hexagonal Pd2Ge by revPBE -> net magnetization 0.00 μ_B/atom
rutile NiF2 (No. 136) by PBE0 (remark: in its own antiferromagnetic order) -> net magnetization 0.00 μ_B/atom
rutile CrO2 by revPBE+D3 -> net magnetization 0.67 μ_B/atom [measured: saturation moment per atom = 0.667 μB (tetragonal, low temperature)]
cubic EuTiO3 by HSEsol (remark: in its own antiferromagnetic order) -> net magnetization 0.00 μ_B/atom [measured: EuTiO3 (perovskite, slightly tetragonal at low temperature, I4/mcm): saturation moment per atom = 1.346 μB (powder, SQUID magnetometry)]
monazite EuPO4 by BEEF-vdW -> net magnetization 1.00 μ_B/atom
LaV2Al20 (No. 227) by LAK -> net magnetization 0.00 μ_B/atom
LiGdF4 (No. 88) by PBE+D3 (remark: in its own antiferromagnetic order) -> net magnetization 0.00 μ_B/atom
BaMn2P2 (No. 139) by PBE+U (remark: in its own antiferromagnetic order) -> net magnetization 0.00 μ_B/atom
CuHg(SeO3)2 (P21/c) by BEEF-vdW (remark: in its own antiferromagnetic order) -> net magnetization 0.00 μ_B/atom
orthoferrite SmFeO3 (No. 62) by AM05 (remark: in its own antiferromagnetic order; 4f moments left out) -> net magnetization 0.00 μ_B/atom [measured: saturation moment per atom = 0.0082 μB (orthoferrite, in a saturating field, weak ferromagnetic moment of canted antiferromagnet)]
Ce3Pd3Bi4 (I-43d) by revPBE (remark: in its own antiferromagnetic order) -> net magnetization 0.00 μ_B/atom
Th2S3 (No. 62) by HSEsol -> net magnetization 0.00 μ_B/atom
Ba2CuTeO6 (No. 12) by LAK (remark: in its own antiferromagnetic order) -> net magnetization 0.00 μ_B/atom
FeV2O4 (No. 227) by BLYP -> net magnetization 0.00 μ_B/atom [measured: saturation moment per atom = 0.151 μB (spinel, 4 K)]
BaYb2CuO5 (Pnma) by HSEsol -> net magnetization 0.00 μ_B/atom
B20 MnSi (P213) by DFT (LDA) -> net magnetization 0.34 μ_B/atom [measured: saturation moment per atom = 0.2 μB (magnetization measurement)]